r2SCAN predicts that NiAs-type PtSn [P63/mmc] has an average volume per atom of 20.3 Å³ per atom. When it is measured, the volume is 19.78 Å³/atom (diffraction).